DFT results

WRe6Ru (P-6m2) by DFT (r2SCAN) => mass per unit volume 19.75 g/cc, decomposition energy (negative if stable) 90 meV atom⁻¹, electronic DOS g(EF) 0.82 per eV per atom
CuPd3O4 (Pnnm), temperature: 300 by r²SCAN+U (remark: without scattering by spins) => largest eigenvalue of κ_lat (r2SCAN+U, phonon BTE, T = 300 K) 56.73 W/mK, directionally averaged isotopically pure lattice thermal conductivity κ_lat at room temperature from the Boltzmann transport equation with r²SCAN+U 59.15 W/mK, lattice thermal conductivity along the a axis at room temperature from the Boltzmann transport equation with r2SCAN+U 53.38 W/mK, b-axis κL at room temperature from the phonon BTE with r2SCAN+U 53.45 W/mK, lattice thermal conductivity along the c axis at room temperature (BTE, r2SCAN+U) 56.73 W/mK
CuAgP4 (P21) by hybrid DFT (HSE06) => calculated Eg 1.5 eV
Sr2CeO4 (Pbam) by hybrid DFT (HSE06) => calculated Eg 4.2 eV
ThMo6Se8(11-20) (R-3) by r²SCAN+rVV10 => surface energy 0.8 J m-2
MgAl3 (R-3m) by DFT (r2SCAN) => G 37 GPa, Young's modulus (Y) 96 GPa
Tb4Ga2O9 (P21/c) by DFT (r2SCAN) => decomposition energy (negative if stable) 35 meV atom⁻¹
Zn3BeSe4 (R3m) by DFT (r2SCAN) => total magnetic moment per atom 0.0 μB per atom
RbLiHgTe2 (Pnma) by HSE06+D3 => calculated Eg 1.5 eV
Sr8Zr2Ta19Fe19Co2Sb21S8 (P3m1) by DFT (r2SCAN) (remark: the magnetic order is undecided) => total magnetic moment per atom 0.0 μB per atom
AuGa (Pnma) by r²SCAN+rVV10 => mean atomic volume 17 Å³ per atom; vs measured: volume = 17.14 Å³/atom (diffraction)
tetragonal LaVO4 (I41/amd) by hybrid DFT (HSE06) => calculated Eg 4.6 eV; vs measured: LaVO4 (monoclinic monazite, P21/c): band gap = 3.4 eV (powder, 300 K, diffuse reflectance)
CoNiSi4 (P4/mmm) by DFT (r2SCAN) => electrical resistivity of a square nanowire 8 nm wide at room temperature (r2SCAN, with any SOC correction) 23.4 μΩ-cm, Drude relaxation time at room temperature 22.6 fs, ρph(77 K) from Ziman's formula (r2SCAN, with any SOC correction) 0.50 μΩ-cm, r2SCAN plasma frequency 5.85 eV, phonon-limited TCR at room temperature (r2SCAN, including any SOC correction) 0.429 % per K, maximum-to-minimum directional resistivity ratio from r2SCAN with any spin-orbit coupling correction 1.14
Mn3GeAs4 (I-42m), (100) surface by DFT (r2SCAN) => surface energy 0.8 J m-2
W2CuGaAl4 (Pmm2) by DFT (r2SCAN) => mass per unit volume 8.76 g/cc, decomposition energy (negative if stable) 21 meV atom⁻¹, energy of cohesion 4.79 eV per atom, electronic DOS g(EF) 0.07 per eV per atom
RbCu3O2 (P-3m1) by r²SCAN+U => bulk modulus 22 GPa